First-principles data

| Crystal | Space group | System | Theory | Remark | Result | experiment |
|---|---|---|---|---|---|---|
| rhombohedral Hf₂Zr₂Ti₃N₇ | R3m | -0.75% biaxial strain in the (0001) plane | DFT (LDA) | - | atomic volume 10.3 Å3/atom | - |
| CSi7 | Amm2 | -1.2% biaxial strain in the (100) plane | MACE-MPA-0 (machine-learned potential) | - | strain energy 2.918 meV per atom; mean biaxial stress (tension positive) -2.228 GPa | - |
| trigonal ordered TaMoS₃.₅Se₀.₅ | P3m1 | +0.75% biaxial strain in the (0001) plane | PBE+D3(BJ) | - | D(E) averaged from about 0.4 eV below to about 0.4 eV above EF 0.326 states/eV per atom; strain energy 1.503 meV per atom; mean biaxial stress (tension positive) 1.928 GPa | - |
| orthorhombic ordered In₀.₅Ga₀.₅Sb₀.₅As₀.₅ | Pmm2 | - | DFT (PBE) | - | atomic volume 29.8 Å3/atom | - |
| orthorhombic ordered In₀.₅Al₀.₅P₀.₅As₀.₅ | Pmm2 | - | PW91 | - | formation energy per atom -0.40 eV atom⁻¹ | - |
| AlAs (aluminium arsenide) | - | +4.5% uniaxial strain along [001] | DFT (PBE) | - | strain energy 11.21 meV per atom; stress along the uniaxial loading direction (positive for tension) 3.549 GPa | - |
| monoclinic Sc₄YInN₆ | Pm | - | DFT (PBEsol) | - | bulk elastic modulus 196 GPa | - |
| monoclinic ordered Sc₀.₂₅Al₀.₂₅Ga₀.₅N | Pm | - | PET-OMat-S+D3(BJ) (machine-learned potential) | - | bulk elastic modulus 169 GPa | - |
| monoclinic KCr₃O₈ | C2/m | -2% uniaxial strain along [001] | DFT (PBE) | - | net magnetization 0.25 μ_B/atom | - |
| ferroelectric sodium nitrite | - | - | DFT (PBE) | without LO-TO splitting | highest phonon wavenumber at q = 0 (without LO–TO splitting) 1289 cm^-1 | highest zone-centre phonon = 1327 cm⁻¹ (powder, Raman) |
| phi-AgIn₂ | - | - | DFT (PBE) | - | atomic volume 23.7 Å3/atom | volume = 22.17 Å³/atom (diffraction) |
| trigonal ScYGaN₃ | P3m1 | on the lattice of ScInGaN3 | DFT (PBEsol) | without LO-TO splitting | highest phonon wavenumber at q = 0 (without LO–TO splitting) 647 cm^-1 | - |
| orthorhombic ScAuSTe | Pmm2 | - | WC | doubtful: the gap is so narrow that the bands may be crossed or inverted | calculated energy gap 0.07 eV | - |
| orthorhombic W₆Ag | Fmmm | -0.8% biaxial strain in the (100) plane | r²SCAN+rVV10 | - | D(E) averaged from about 0.2 eV below to about 0.2 eV above EF 0.466 states/eV per atom | - |
| tetragonal ordered Sn₀.₅Ge₀.₂₅Si₀.₂₅O₂ | I4̄ | - | DFT (PBE) | - | calculated energy gap 1.30 eV | - |
| cubic In₃Sb | Pm3̄m | - | DFT (LDA) | - | atomic volume 25.1 Å3/atom | - |
| trigonal Sr₃SiSe | P3m1 | at 2 GPa | GLLB-SC | - | electron effective mass 0.45 m0 | - |
| orthorhombic AlB₂P₃ | Cmcm | - | rev-vdW-DF2 | - | formation energy per atom 0.10 eV atom⁻¹ | - |
| γ-molybdenum monocarbide | - | at 12 GPa | PET-OMat-S (machine-learned potential) | - | atomic volume 10.1 Å3/atom | - |
| rhombohedral ScIn₂GaO₆ | R3 | - | DFT (r2SCAN) | - | calculated energy gap 3.25 eV | - |
| CdSnO₂ | - | nanosheet | DFT (PBEsol) | - | ionisation energy 4.57 eV | - |
| GeBiSbTe4 | - | sheet, +2% biaxial strain in its plane | DFT (PBE) | doubtful: the k-points may have missed a band edge, or a crossing of bands | ionisation energy 5.35 eV | - |
| tetragonal ordered Zr₀.₅Ti₀.₅O₂ | P4/mmm | - | DFT (PBEsol) | doubtful | harmonic average of the effective mass of holes over crystal directions 0.608 m0 | - |
| monoclinic HfSi₂O₆ | C2 | - | DFT (PBEsol) | - | electron effective mass 0.54 m0 | - |
| orthorhombic NiWMo₂ | Cmm2 | -0.8% uniaxial strain along [100] | DFT (PBEsol) | - | D(E) averaged from about 0.2 eV below to about 0.2 eV above EF 0.770 states/eV per atom; average band velocity magnitude at EF 4.693 10⁵ m/s; strain energy 0.574 meV per atom; stress along the uniaxial loading direction (positive for tension) -1.636 GPa | - |
| orthorhombic ZrSiS₄ | Cmmm | - | DFT (LDA) | - | lowest optical phonon frequency at Γ (imaginary shown as negative) -34.71 cm^-1 | - |
| trigonal ordered CuGa₀.₅Al₀.₅O₂ | P3̄m1 | +1% uniaxial strain along [11-20], other dimensions held | DFT (PBEsol) | - | average nearest-neighbor distance 1.877 Å; minimum first-shell coordination distance d_min of O 1.850 Å; d_max from O to its first coordination shell 1.983 Å | - |
| InAlP2 | P-4m2 | - | PBEsol+D3(BJ) | - | formation energy per atom -0.33 eV atom⁻¹ | - |
| monoclinic ordered Ga₀.₂Al₀.₈As | Cm | -3% uniaxial strain along [001] | PBE0@PBE | - | calculated minimum direct band gap 2.912 eV | - |
| NaCl-type cadmium(II) telluride | - | - | DFT (PBE) | - | polycrystalline longitudinal elastic wave velocity vl 3.244 km/s; transverse sound velocity vt of the polycrystalline aggregate 1.677 km/s; Debye temperature from elastic constants 182.6 K | CdTe (F-43m): Debye temperature = 161 K (calorimetric, low-temperature heat capacity); CdTe (zincblende, F-43m): longitudinal speed of sound = 3.4 km/s (300 K), transverse speed of sound = 1.7 km/s (300 K) |
| tetragonal SnZnO₂ | P4/nmm | - | DFT (PBEsol) | - | harmonic average of the effective mass of holes over crystal directions 0.652 m0 | - |
| cubic TlMgLaMoO₆ | F4̄3m | - | PET-OMat-S+D3(BJ) (machine-learned potential) | - | lowest optical phonon frequency at Γ (imaginary shown as negative) -172.5 cm^-1 | - |